Calculated properties

Formula	Symmetry	Case	experimental value	Method	Remark	Result
B1 cesium bromide	-	biaxial ε∥ = -1.5%, (001) plane	-	PBE+D4	-	energy relative to the unstrained structure 2.385 meV per atom; mean in-plane stress σ∥ (positive = tensile) -0.515 GPa
WMo3SeTe7	P3m1	-0.75% biaxial strain in the (0001) plane	-	r2SCAN+rVV10	-	calculated lowest direct band-gap energy E_dir 0.902 eV
In2PAs	P-4m2	-	-	GGA-PBEsol	without LO-TO splitting	maximum zone-center phonon frequency (no LO-TO splitting) 299 1/cm
Mo3ReS8 (molybdenum rhenium sulfide)	Pmm2	uniaxial strain ε = +1.5% along [010]	-	PBE+D3(BJ)	-	longest Mo bond length in the first coordination shell 2.440 Å
Re1 S1 Se1	-	sheet	-	WC	-	DOS at EF 0.483 states/eV per atom
Ge3Si3N8	R3	-	-	GGA-PBEsol	-	atomic volume 10.4 A^3/atom
LiMn2Se4	Fd-3m	-	-	GGA-PBE	-	density of states N(E) averaged over approximately EF ± 0.4 eV 0.477 states/eV per atom; degree of spin polarisation around EF 42.67 %; highest spin moment of any atom 3.445 μ_B
aluminum nitride (AlN)	P-6m2	-	AlN (F-43m): highest zone-centre phonon = 646 cm⁻¹ (film, infrared spectroscopic ellipsometry)	optB88-vdW	without LO-TO splitting	maximum zone-center phonon frequency (no LO-TO splitting) 850 1/cm
SrMgSe2	R-3m	-	-	GGA-PBEsol	-	mh* (harmonic average over directions) 0.340 m₀; G_Hill 30.32 GPa; isotropic Young's modulus in the Voigt–Reuss–Hill (VRH) scheme 76.63 GPa; elastic constant C11 89.89 GPa; elastic constant C12 35.31 GPa
phenacite-type germanium nitride	-	-	-	LDA	-	lowest zone-center optical phonon frequency (negative if imaginary) 107.0 1/cm
Cd1 Pb1 S1 Se1	R3m	biaxial ε∥ = +0.5%, (11-20) plane	-	GGA-PBE	-	mh* (harmonic average over directions) 0.433 m₀
GaAlSb2	P3m1	-4.5% biaxial strain in the (11-20) plane	-	GGA-PBE	-	lattice parameter a 4.282 Å; lattice parameter c 6.897 Å; mass per unit volume 4.965 g/cm3; average nearest-neighbor distance ⟨dNN⟩ 2.627 Å; shortest Ga nearest-neighbour distance 2.627 Å; longest Ga bond length in the first coordination shell 2.674 Å